Computed values

With rigid-ion Morse (force field), we obtain for CaBaSn2O6 (space group P4/mmm) an elastic constant C44 of 82.64 GPa, a Poisson's ratio (Hill average) of 0.259, a longitudinal speed of sound in a polycrystal of 6.615 km/s, a transverse speed of sound in a polycrystal of 3.773 km/s and an elastic Debye temperature of 524.6 K.

Calculations on ZnTe (space group P6<sub>3</sub>mc, No. 186) with SevenNet-l3i5 (machine-learned potential) yield an energy of formation of -0.48 eV/atom. Experiment gives ZnTe (F-43m) a formation enthalpy of -28.1 kcal/mol (298 K).

Calculations on a sheet of HfVS2Se2 with DFT (PBE) (remark: doubtful) yield a density of states within about 0.2 eV of the Fermi level of 0.431 states/eV per atom and a largest spin moment on one atom of 1.175 μB.

Calculations on BaPbZr<sub>2</sub>O<sub>6</sub> (space group Amm2, No. 38) (+2.4% isotropic strain within the (001) plane) with DFT (PBEsol) yield a theoretical band gap of 3.16 eV.

Calculations on scotlandite (PbSO<sub>3</sub>) with DFT (PBEsol) yield a lowest optical phonon at the zone centre (negative if imaginary) of 50.59 cm⁻¹.

Calculations on Cd5ZnS3Se3 (space group P3m1) (+0.5% biaxial strain in the (0001) plane) with DFT-LDA yield a volume of 24.5 Å³/atom.

With DFT (PBEsol), we obtain for LiInS2 (space group P3m1) a lowest optical phonon at the zone centre (negative if imaginary) of 54.63 cm⁻¹.

Calculations on NiAs-type PtSb (space group P6<sub>3</sub>/mmc, No. 194) with DFT (PBE) yield an elastic Debye temperature of 195.5 K.

Calculations on MgHg<sub>2</sub>S<sub>3</sub> (space group Pmn2<sub>1</sub>, No. 31) with LAK yield a hole mass (harmonic mean over directions) of 0.480 m_e.

With RPBE, we obtain for tetragonal BaNi2As2 (space group I4/mmm) a density of states within about 0.2 eV of the Fermi level of 0.776 states/eV per atom.

With rev-vdW-DF2, we obtain for ScHO<sub>2</sub> (space group Cmc2<sub>1</sub>, No. 36) an energy of formation of -2.77 eV/atom. Experiment gives ScHO2 (orthorhombic) a formation enthalpy of -1093.3 kJ/mol, or -2.8328 eV/atom (298 K).

With PET-OMAD-S (machine-learned potential), we obtain for C15 Pt<sub>2</sub>La (space group Fd-3m, No. 227) a volume of 19.6 Å³/atom. Measurements on Pt2La (Fd-3m) find a volume of 19.58 Å³/atom (diffraction).

Calculations on PbAl<sub>2</sub>TiO<sub>6</sub> (space group P4/mmm, No. 123) (at p = 2.5 GPa) with SevenNet-l3i5 (machine-learned potential) yield a volume of 10.0 Å³/atom.

With DFT (PBEsol), we obtain for ordered Ta<sub>0.5</sub>Nb<sub>1.5</sub>CN (space group Pm, No. 6) a volume of 10.9 Å³/atom.

Calculations on YInAlN<sub>3</sub> (space group C2/m, No. 12) with DFT (PBE) (remark: doubtful: it includes the strain energy of another functional's geometry) yield an energy of formation of -0.84 eV/atom.

Calculations on zabuyelite (Li2CO3) (space group C2/c) (-1.5% biaxial strain in the (100) plane) with PBE+D4 (remark: doubtful) yield a hole mass (harmonic mean over directions) of 5.814 m_e.

With DFT (PBE), we obtain for Li<sub>2</sub>PbTa<sub>2</sub>O<sub>7</sub> (space group I4/mmm, No. 139) a density of 7.837 g/cm³, a mean distance to the nearest neighbour of 2.055 Å, a lattice constant a of 3.986 Å, a lattice constant c of 18.53 Å and a mean distance from the Ta site to its 6 nearest neighbours of 2.005 Å.

Calculations on YO (space group F-43m, No. 216) (-1% isotropic strain within the (110) plane) with optB88-vdW yield a density of states within about 0.2 eV of the Fermi level of 0.749 states/eV per atom and a mean Fermi velocity of 3.930 10⁵ m/s.

With DFT (PBE), we obtain for Zr<sub>2</sub>CN (space group R-3m, No. 166) a volume of 12.6 Å³/atom.

With PET-OMat-S (machine-learned potential), we obtain for SrRuO3 (space group I4/mcm) (+2% uniaxial strain along [110]) a volume of 12.5 Å³/atom. In experiments on unstrained SrRuO3 (Pnma), the volume is 12.08 Å³/atom (diffraction).

Calculations on NiPt (space group Pm-3m, No. 221) with DFT (PBEsol) (remark: doubtful: the cell is unstable against strain in DFT) yield an elastic constant C11 of 205.2 GPa, an elastic constant C12 of 280.3 GPa and an elastic constant C44 of 156.6 GPa.

Calculations on ordered SnTiS<sub>0.5</sub>Se<sub>3.5</sub> (space group P3m1, No. 156) (+0.8% strain applied along the [11-20] axis) with rev-vdW-DF2 yield an energy relative to the unstrained cell of 0.385 meV/atom and a uniaxial stress, positive in tension of 0.708 GPa.

Calculations on YAl<sub>2</sub>N<sub>3</sub> (space group P-3m1, No. 164) with DFT (PBE) yield an energy of formation of -1.16 eV/atom.

With PBE+D3(BJ), we obtain for CdIn<sub>2</sub>Se<sub>4</sub> (space group P-42m, No. 111) a volume of 28.7 Å³/atom.